Computed values

Crystal  Space group  System  expt.  Functional  Remark  Highest Γ-point phonon frequency [cm⁻¹]
BaCaSn2O6  P4/mmm  -  -  rigid-ion Morse (force field)  without LO-TO splitting  790
TiMo3N4  P-3m1  -  -  MACE-MPA-0 (machine-learned potential)  without LO-TO splitting  589
WTe2  -  sheet  -  PBEsol  without LO-TO splitting  247
SnTiSe4  P-3m1  -  -  PBE+D3(BJ)  without LO-TO splitting  271
GaBCO  -  two-dimensional (2D) nanosheet  -  PBEsol  without LO-TO splitting  1001
Ga4Al2PAs5  Cm  -  -  GFN1-xTB (tight binding)  without LO-TO splitting  388
Si5GeP8  Pm  -  -  PET-OMat-S (machine-learned potential)  without LO-TO splitting  532
titanium dioxide (anatase)  -  under uniaxial strain of +1% in the [110] direction  unstrained TiO2 (anatase, I41/amd): highest zone-centre phonon = 639 cm⁻¹ (powder, Raman)  PBE  without LO-TO splitting  599
Bi2Sb2S3Te3  Cm  -  -  MACE-MPA-0+D3(BJ) (machine-learned potential)  without LO-TO splitting  231
Ba3SnTi2O9  Cmmm  -  -  rigid-ion Morse (force field)  without LO-TO splitting  696
MgGeNP  P3m1  +2% uniaxial strain along [11-20], other dimensions held  -  PBEsol  without LO-TO splitting  698
KVSe2  C2/c  -  -  MACE-MPA-0 (machine-learned potential)  doubtful: it relaxed to a cell whose proportions differ from the given one's by over 8%; without LO-TO splitting  277
WC-type vanadium carbide  -  -  -  PET-OMat-S (machine-learned potential)  without LO-TO splitting  516
CdTiPAs  R3m  (0001) biaxial strain, ε = +2%  -  LDA  without LO-TO splitting  425
NaAlSi2N4  I-4  -  -  PET-OMAD-S+D3(BJ) (machine-learned potential)  without LO-TO splitting  872
zinc-blende silver bromide  -  -  AgBr (Fm-3m): highest zone-centre phonon = 85 cm⁻¹ (25 K, far-infrared reflection)  PBE  without LO-TO splitting  97
Ru4GeSi  P-6m2  -  -  MACE-MPA-0 (machine-learned potential)  without LO-TO splitting  309
Ga5NP3As  Cm  -  -  PET-OMat-S (machine-learned potential)  without LO-TO splitting  540
B2 CoFe  -  (001) biaxial strain, ε = -1.2%  -  MEAM (force field)  without LO-TO splitting  292
InGaPAs  Pmm2  (001) biaxial strain, ε = -1.5%  -  PBE  without LO-TO splitting  314
Zn2HfGeO6  R3  -  -  SevenNet-0 (machine-learned potential)  without LO-TO splitting  719
LaSe  Fm-3m  on the lattice of LaS  -  PBE  without LO-TO splitting  215
rock-salt TiC  Fm-3m  +2% uniaxial strain along [001]  -  PBEsol  without LO-TO splitting  547
MgCa2TeO6  Fm-3m  -  -  SevenNet-l3i5 (machine-learned potential)  without LO-TO splitting  822
Ge3Si  R3m  -0.75% biaxial strain in the (0001) plane  -  PET-OMat-S (machine-learned potential)  without LO-TO splitting  387
monoclinic lithium carbonate  -  -  highest zone-centre phonon = 1468 cm⁻¹ (powder, ATR infrared spectroscopy)  PBE  without LO-TO splitting  1449
mercury telluride (HgTe)  F-43m  under uniaxial strain of +0.8% in the [001] direction  HgTe (zinc blende, F-43m): highest zone-centre phonon = 116 cm⁻¹ (film, 1.5 K, resonant Raman scattering)  MACE-MPA-0+D3(BJ) (machine-learned potential)  without LO-TO splitting  106
InRu  Pm-3m  -  -  PBEsol  without LO-TO splitting  203
GeSi3  P-6m2  (11-20) biaxial strain, ε = +0.75%  Si0.75Ge0.25 (diamond-type random alloy, Fd-3m): highest zone-centre phonon = 502 cm⁻¹ (film, 300 K, Raman scattering)  PET-OMAD-S (machine-learned potential)  without LO-TO splitting  485
Ba2Ag2CSe  P-6m2  -  -  PET-MAD-S 1.6 (machine-learned potential)  without LO-TO splitting  199
CaHgFe4O8  R3m  -  -  PET-OMat-S (machine-learned potential)  without LO-TO splitting  641
GaAlNP  P3m1  +1.6% biaxial strain in the (0001) plane  -  SevenNet-l3i5 (machine-learned potential)  without LO-TO splitting  619